Computed values

[r2SCANh] Mg₂₄Ti₅RuN₂₄ (magnesium titanium ruthenium nitride) in P1: total magnetic moment per atom = 0.00 μ_B/atom
[DFT (r2SCAN)] Sc₄SiON₂ in P6₃/mmc: total magnetic moment per atom = 0.00 μ_B/atom
[DFT (r2SCAN)] TiSi₈N₁₂ (101̄) surface in P2₁/m: surface energy σ = 2.21 J/m²
[hybrid DFT (HSE06)] Cu₂ReBr₆ (copper rhenium bromide) in P3̄: calculated band gap = 1.90 eV
[DFT (r2SCAN)] Mn₆Fe₁₆Ge₇ (manganese iron germanide) in Fm3̄m: density = 7.30 g cm⁻³, energy relative to the most stable decomposition products = 144 meV per atom, cohesion energy = 4.15 eV/atom, total DOS at the Fermi energy = 0.48 per eV per atom
[r2SCAN+rVV10] Ba₆Pt₂Se (barium platinum selenide) in C2/m: density = 5.14 g cm⁻³, energy relative to the most stable decomposition products = 73 meV per atom, cohesion energy = 4.06 eV/atom, total DOS at the Fermi energy = 0.73 per eV per atom
[HSE06+D3] PdMo₁₃S₂₆ (palladium molybdenum sulfide) in P1̄: atomic volume = 17.1 Å³ per atom
[DFT (r2SCAN)] intermetallic LiRhAl₂ in Cmme: atomic volume = 13.6 Å³ per atom [measured: LiRhAl2 (Fm-3m): volume 13.35 Å³/atom (diffraction)]
[DFT (r2SCAN)] BaZnSiO₄ (0001) surface in P6₃ (remark: may be polar): surface energy σ = 1.11 J/m²
[DFT (r2SCAN)] Dy5Lu3Ir2In2 in F-43m: mean formation energy of a set of vacancies = 2.05 eV
[hybrid DFT (HSE06)] AgMgPO4·H2O in Pc: atomic volume = 11.0 Å³ per atom
[r2SCAN+rVV10] TlLaTiO₄ (thallium lanthanum titanium oxide) in P4/nmm: total magnetic moment per atom = 0.00 μ_B/atom